## Mn4N (P-43m)
revPBE results
remark: doubtful: it includes the strain energy of another functional's geometry
ΔEf: 0.3 eV atom⁻¹
expt.: Mn4N (Pm-3m): formation enthalpy -30.3 kcal/mol (298 K)

## CsBrF (I4/mmm)
GGA-PBEsol results
ΔEf: -1.9 eV atom⁻¹

## GeSc2Te4 (R-3m)
r2SCAN+rVV10 results
ΔEf: -1.0 eV atom⁻¹

## LiVSi2O6 (C2/c)
PBE+U results
ΔEf: -3.0 eV atom⁻¹

## Ag3Ga3S2Se4, two-dimensional structure
GGA-PBE results
remark: doubtful: it includes the strain energy of another functional's geometry
ΔEf: -0.3 eV atom⁻¹

## SrAl2ZrO6 (R32)
DFT-LDA results
remark: doubtful: it includes the strain energy of another functional's geometry
ΔEf: -3.4 eV atom⁻¹

## Ag3Au3Sn2 (R3m)
revPBE results
remark: doubtful: it includes the strain energy of another functional's geometry
ΔEf: 0.0 eV atom⁻¹

## GaAl6PAs6 (Imm2)
PBE+D3 results
remark: doubtful: it includes the strain energy of another functional's geometry
ΔEf: -0.5 eV atom⁻¹

## AuGaTe2 (P4/nmm)
MACE-MPA-0 (machine-learned potential) results
remark: doubtful: it includes the strain energy of another functional's geometry
ΔEf: -0.1 eV atom⁻¹

## La5ScO9 (P3m1)
r2SCAN+rVV10 results
remark: doubtful: it includes the strain energy of another functional's geometry
ΔEf: -3.7 eV atom⁻¹

## CoSi (Fm-3m)
GGA-PBE results
remark: doubtful: it includes the strain energy of another functional's geometry
ΔEf: 0.1 eV atom⁻¹
expt.: CoSi (FeSi type, P213): formation enthalpy -24 kcal/mol

## Cs2NaLaCl6 (P4/mmm)
MACE-MPA-0 (machine-learned potential) results
ΔEf: -2.2 eV atom⁻¹
expt.: Cs2NaLaCl6 (ideal cryolite (elpasolite), cubic, Fm-3m): formation enthalpy -2391 kJ/mol, or -2.478 eV/atom (single crystal, 298 K, solution calorimetry with thermochemical cycle)

## FeIrP (Amm2)
GGA-PBE results
ΔEf: -0.4 eV atom⁻¹

## Si3GePd2 (F222)
GGA-PBE results
ΔEf: 0.0 eV atom⁻¹

## NiCl2 (Fm-3m)
MACE-MPA-0 (machine-learned potential) results
remark: doubtful: it includes the strain energy of another functional's geometry
ΔEf: -0.1 eV atom⁻¹
expt.: NiCl2 (R-3m): formation enthalpy -305.3 kJ/mol (298 K)

## Pb4SnS3Se2 (I4mm)
r²SCAN results
ΔEf: -0.6 eV atom⁻¹

## HfSnO4 (Cmmm)
MACE-MPA-0 (machine-learned potential) results
ΔEf: -2.7 eV atom⁻¹

## Mg2ZnSe2S (Cmc2_1)
GGA-PBEsol results
ΔEf: -1.1 eV atom⁻¹

## monoclinic GaInO3 (C2/m)
SevenNet-0+D3(BJ) (machine-learned potential) results
ΔEf: -1.8 eV atom⁻¹

## Li3PTe4 (I-42m)
PW91 results
remark: doubtful: it includes the strain energy of another functional's geometry
ΔEf: -0.5 eV atom⁻¹

## Nb2RuNiSi2 (R-3m)
TPSS results
remark: doubtful: it includes the strain energy of another functional's geometry
ΔEf: -0.1 eV atom⁻¹

## Sn2Si6CGe7 (P3m1)
r²SCAN results
remark: doubtful: it includes the strain energy of another functional's geometry
ΔEf: 0.3 eV atom⁻¹

## Hg5SSe4 (R3m)
AM05 results
remark: doubtful: it includes the strain energy of another functional's geometry
ΔEf: -0.2 eV atom⁻¹

## Ta2NbSi6 (C222)
GGA-PBEsol results
remark: doubtful: it includes the strain energy of another functional's geometry
ΔEf: -0.6 eV atom⁻¹

## LiHF2 (R-3m)
GGA-PBEsol results
ΔEf: -2.4 eV atom⁻¹
expt.: formation enthalpy -942.5 kJ/mol (298.15 K, National Bureau of Standards evaluation of thermochemical data)

## GaAlN2 (Pmc2_1)
DFT-LDA results
remark: doubtful: it includes the strain energy of another functional's geometry
ΔEf: -1.3 eV atom⁻¹

## W3MoSi8 (P2/m)
RPBE results
remark: doubtful: it includes the strain energy of another functional's geometry
ΔEf: -0.3 eV atom⁻¹

## Eu2Sn3Ge4 (Cmce)
PBE+U results
ΔEf: -0.2 eV atom⁻¹

## Rb4Fe3O6 (C2/m)
PBE+U results
ΔEf: -1.6 eV atom⁻¹

## MoAg (R-3m)
GGA-PBEsol results
ΔEf: 0.5 eV atom⁻¹

## PbRu2ZrO6 (P4/mmm)
GGA-PBEsol results
ΔEf: -1.3 eV atom⁻¹

## Sr7MnIr2O12 (R32)
PBE+U results
ΔEf: -2.6 eV atom⁻¹